| crystal | space group | system | theory | theoretical band gap Eg [eV] | observed |
|---|---|---|---|---|---|
| Sr2MgNSb | P4/mmm | - | PBEsol | 0.0 | - |
| LaLuSe3 | Pnma | - | r2SCAN | 2.2 | - |
| Pb2Ge3 | Imma | on the lattice of Sn2Ge3 | HSE06 | 0.0 | - |
| HfCr2SiC4 | P3m1 | - | vdW-DF3-opt1 | 0.0 | - |
| MgCdZn | Imma | - | HSE06 | 0.0 | - |
| Sc2PdPtZn | Cm | - | PBEsol | 0.0 | - |
| orthorhombic yttrium indium oxide | - | +1.6% biaxial strain in the (010) plane | PBEsol | 2.7 | unstrained YInO3 (P63cm): band gap = 3.8 eV (powder, diffuse reflectance edge) |
| NaCl-type zirconium monosulfide | - | - | MS0 | 0.0 | band gap = 0 eV (NaCl type, a metal, no gap) |
| Cs2MoOBr5 | I4mm | -1.5% biaxial strain in the (001) plane | N12-SX | 2.2 | - |
| Ba2In2AgAuSe2Te4 | Amm2 | - | r2SCAN | 0.0 | - |
| SnHf2SiO8 | Immm | on the lattice of SnGe2SiO8 | HSE06 | 4.3 | - |
| Ti4Co3Cu | Pmmm | - | TPSS | 0.0 | - |
| Lu2SbTe | C2/m | - | PBEsol | 0.0 | - |
| MgHg2S3 | Cc | +3.6% uniaxial strain along [010] | B3PW91 | 1.8 | - |
| SnSiGe2 | P-4m2 | - | HSEsol | 0.6 | - |
| GePb2Te3 | P-3m1 | at 2 GPa | WC | 0.5 | - |
| GaB2 | P6/mmm | - | HSE06 | 0.0 | - |
| In2AlAs2Sb | Cm | - | HSE06 | 0.8 | - |
| Sb4GaP4As | Imm2 | - | HSE06 | 0.0 | - |
| ZnTe (zinc telluride) | R-3m | - | rMGGAC | 1.8 | ZnTe (F-43m): band gap = 2.26 eV (298 K) |
| In2BP3 | I-4m2 | +3% uniaxial strain along [001] | HSE06 | 1.1 | - |
| ordered Ti0.5Hf0.5Ga3 | P4/mmm | on the lattice of ScHfGa6 | PBEsol+DMFT | 0.0 | - |
| Ba2PtO4 | Cmmm | - | PBE0-1/3 | 3.5 | - |
| tetragonal lead titanate | - | -3.6% uniaxial strain along [100], other dimensions held | WC | 1.7 | - |
| Ta2NbSi | Ama2 | - | HSE12s | 0.0 | - |
| ilmenite lithium niobate | - | -1% biaxial strain in the (11-20) plane | M06-SX | 6.2 | unstrained LiNbO3 (R3c): optical gap = 3.78 eV |
| anatase titanium dioxide | I4_1/amd | - | HSE06 | 3.6 | band gap = 3.2 eV (anatase) |
| ordered SnS1.5Te0.5 | P-3m1 | - | HSE06+D3(BJ) | 1.1 | - |
| TaZrC | P31m | - | r2SCAN | 0.0 | - |
| NaTl3Br4 | Cmmm | - | LAK | 2.5 | - |
| MgAl2Te4 | R-3m | - | M05 | 2.4 | - |
| AgCu2Pt | P-6m2 | - | optB88-vdW | 0.0 | - |